DFT results

formula & symmetry & case & functional & remark & result & measured \\
\hline
elpasolite Rb2NaYF6 & - & - & r2SCAN & - & lattice constant a 8.816 Å & a = 8.895 Å (diffraction) \\
TaNbO5 & P2/m, #10 & - & PBEsol & - & lattice constant a 6.796 Å; lattice constant b 3.855 Å; lattice constant c 7.677 Å; density 6.094 g/cm³; mean distance to the nearest neighbour 1.927 Å; β of the conventional cell 106.5 ° & - \\
orthorhombic BaTiO3 & - & - & LDA & - & lattice constant a 3.923 Å; lattice constant b 5.588 Å; lattice constant c 5.598 Å & a = 3.99, b = 5.669, c = 5.682 Å (diffraction, on the paper's own axes) \\
Al2NP & R3m & Si substituting for Al (4-fold site), 7.14% Si & PBE & - & lattice constant a 3.473 Å; lattice constant c 17.44 Å; mean distance from the doped site to its nearest neighbour 1.809 Å; change in volume per atom -0.702 % & - \\
Na2LiF3 & P-3m1, #164 & - & PBE & - & lattice constant a 3.182 Å; lattice constant c 7.876 Å & - \\
Al6P3As2Sb & P3m1, #156 & - & PBE & - & lattice constant a 4.018 Å; lattice constant c 19.87 Å & - \\
2H delafossite AgInO2 & - & - & PBEsol & - & lattice constant a 3.285 Å; lattice constant c 12.54 Å; density 7.214 g/cm³; mean distance to the nearest neighbour 2.090 Å; mean distance from In to its 6 nearest neighbours 2.181 Å & - \\
Hg5SSe2Te2 & Cm, #8 & Al-on-Hg substitution (next to 3 Se and 1 Te), substituted fraction x = 1/15 & PBEsol & - & lattice constant a 7.629 Å; lattice constant b 4.401 Å; lattice constant c 18.07 Å; mean distance from the doped site to its 4 nearest neighbours 2.511 Å; change in volume per atom -0.817 % & - \\
Ge & Ia-3, #206 & - & PBEsol & - & lattice constant a 6.948 Å; density 5.753 g/cm³; mean distance to the nearest neighbour 2.459 Å; shortest distance between two atoms other than H 2.459 Å & a = 6.932 Å, density 5846 kg/m³ (δ, cubic, metastable, decompressed from high pressure) \\
MnP-type NiSi & Pnma & under -0.5% of biaxial strain in the (001) plane & PBEsol & - & lattice constant a 5.113 Å; lattice constant b 3.299 Å; lattice constant c 5.576 Å & NiSi (Pnma): a = 5.175, b = 3.332, c = 5.609 Å (diffraction, on the paper's own axes) \\
Hf3ZrN4 & Pmmm & C substituting for N (site 1 of 3), 6.25% C & r2SCAN & - & lattice constant a 3.206 Å; lattice constant b 4.536 Å; lattice constant c 6.432 Å; mean distance from the doped site to its 6 nearest neighbours 2.250 Å; change in volume per atom 0.519 % & - \\
Sc6GaN7 & Immm & Zr substituting for Sc (site 2 of 3), 8.33% Zr & PBEsol & - & lattice constant a 3.146 Å; lattice constant b 4.467 Å; lattice constant c 21.93 Å; mean distance from the doped site to its 6 nearest neighbours 2.221 Å; change in volume per atom 0.350 % & - \\
Ni3InBi & P-6m2, #187 & Cd-on-In substitution, substituted fraction x = 1/6 & PBE & - & lattice constant a 4.324 Å; lattice constant c 5.202 Å; mean distance from the doped site to its 8 nearest neighbours 2.796 Å; change in volume per atom -0.006 % & - \\
Pt2TiAl6 & C2/m, #12 & Cd-on-Al substitution (4-fold site), substituted fraction x = 1/24 & PBE & - & lattice constant a 5.819 Å; lattice constant b 5.835 Å; lattice constant c 10.38 Å; mean distance from the doped site to its 4 nearest neighbours 2.705 Å; change in volume per atom 1.014 % & - \\
CuSnO2 & P4mm, #99 & Sb-on-Cu substitution, substituted fraction x = 1/8 & PBE+D3(BJ) & - & lattice constant a 3.841 Å; lattice constant c 4.283 Å; mean distance from the doped site to its 4 nearest neighbours 2.131 Å; change in volume per atom 5.031 % & - \\
ordered Ge0.2Si0.8 & R-3m, #166 & Sb-on-Si substitution (site 3 of 4), substituted fraction x = 1/32 & PBEsol & - & lattice constant a 3.893 Å; lattice constant c 47.44 Å; mean distance from the doped site to its 4 nearest neighbours 2.568 Å; change in volume per atom 1.169 % & - \\
VS2 & P-3m1, #164 & - & PBE+D3(BJ) & - & lattice constant a 3.146 Å; lattice constant c 5.605 Å; density 3.978 g/cm³; mean distance to the nearest neighbour 2.337 Å; mean spacing of the layers 5.605 Å & a = 3.29, c = 5.66 Å (octahedral, metal-rich sample) \\
Ti2SSe2Te & P3m1, #156 & - & rev-vdW-DF2 & - & lattice constant a 3.479 Å; lattice constant c 12.88 Å & - \\
TiNb4AlC2 & P-6m2 & Pb substituting for Al, 1 in 4 & PBEsol & doubtful: the cells may differ in a second way, such as a distortion that only some of them made, so their differences needn't come from the stated change & lattice constant a 3.088 Å; lattice constant c 14.29 Å; change in volume per atom 1.522 % & - \\
Sb4S3Se3 & Pmc21 & - & PBE+D3(BJ) & - & lattice constant a 3.915 Å; lattice constant b 11.12 Å; lattice constant c 11.33 Å; density 5.525 g/cm³; mean distance to the nearest neighbour 2.622 Å; mean spacing of the layers 5.664 Å & - \\
tetragonal SrTiO3 & - & - & PBE & - & lattice constant a 5.564 Å; lattice constant c 7.900 Å; density 4.984 g/cm³; mean distance to the nearest neighbour 2.115 Å; shortest distance between two atoms 1.973 Å & a = 5.51, c = 7.798 Å (tetragonal, below 105 K); SrTiO3 (Pm-3m): density 5.12 g/cm³ (293 K) \\
ordered Sn0.375Si0.125Ge0.5 & P3m1, #156 & Mn-on-Si substitution, substituted fraction x = 1/4 & PBE & - & lattice constant a 4.292 Å; lattice constant c 14.08 Å; mean distance from the doped site to its 4 nearest neighbours 2.587 Å; change in volume per atom 0.483 % & - \\
SnSiO4 & Cmmm & - & r2SCAN & - & lattice constant a 6.254 Å; lattice constant b 6.426 Å; lattice constant c 2.950 Å & - \\
GeSi7 & R3m & Sb substituting for Ge, 1 in 4 & LDA & - & lattice constant a 3.864 Å; mean distance from the doped site to its 4 nearest neighbours 2.547 Å; change in volume per atom 1.177 % & - \\